{"formula": "AuSr2P", "sg": "Fm-3m", "xc": "DFT (PBEsol)", "reciprocal of the direction-averaged inverse hole effective mass [m_e]": 0.152, "arithmetic mean of the Voigt and Reuss shear moduli [GPa]": 30.61, "VRH-averaged elastic modulus E [GPa]": 76.53, "elastic stiffness coefficient c11 [GPa]": 109.0, "elastic stiffness coefficient c12 [GPa]": 22.03}
{"formula": "SrN", "sg": "C2/m", "xc": "DFT (r2SCAN)", "cell volume per atom [Å³ per atom]": 21.4}
{"formula": "RbCdP", "sg": "P63/mmc", "xc": "DFT (PBEsol)", "remark": "without LO-TO splitting", "maximum zone-center phonon frequency (no LO-TO splitting) [cm⁻¹]": 273}
{"formula": "WCaO4", "sg": "P2/c", "case": "ε_biax = -0.8% in the (100) plane", "experimental value": "unstrained WCaO4 (I41/a): volume 13.03 Å³/atom (diffraction)", "xc": "DFT (PBEsol)", "cell volume per atom [Å³ per atom]": 12.6}
{"formula": "Sn7S5SeTe", "sg": "R3m", "case": "at the lattice parameters of Pb7S5SeTe", "xc": "DFT (PBEsol)", "remark": "without LO-TO splitting", "maximum zone-center phonon frequency (no LO-TO splitting) [cm⁻¹]": 208}
{"formula": "La2GeMoO8", "sg": "I-4", "case": "under biaxial strain of +2.4% in the (001) plane, other dimensions fixed", "xc": "hybrid DFT (HSE06)", "calculated electronic band gap [eV]": 3.84}
{"formula": "Pb4Se2STe", "sg": "Cm", "xc": "hybrid DFT (HSE06)", "calculated minimum direct energy gap [eV]": 0.931}
{"formula": "chalcopyrite-type CuPN2", "case": "+2.4% [001] uniaxial strain", "xc": "DFT (PBEsol)", "wavenumber of the lowest-lying optical phonon at the Brillouin zone centre (negative if imaginary) [cm⁻¹]": 118.9, "phonon thermal conductivity along the c-axis at room temperature [W/m·K]": 17.81}
{"formula": "SnSrRb2S4", "sg": "I-42m", "xc": "r²SCAN+D3(BJ)", "electron effective mass [m_e]": 0.43}
{"formula": "TaAl", "sg": "Cmmm", "xc": "DFT (r2SCAN)", "remark": "without LO-TO splitting", "maximum zone-center phonon frequency (no LO-TO splitting) [cm⁻¹]": 312}
{"formula": "SrYZn2Ga2", "sg": "P-3m1", "xc": "SevenNet-l3i5 (machine-learned potential)", "bulk modulus B [GPa]": 49}
{"formula": "Bi2CdSr2", "sg": "Cmc2_1", "xc": "HSE12s", "cell volume per atom [Å³ per atom]": 35.9}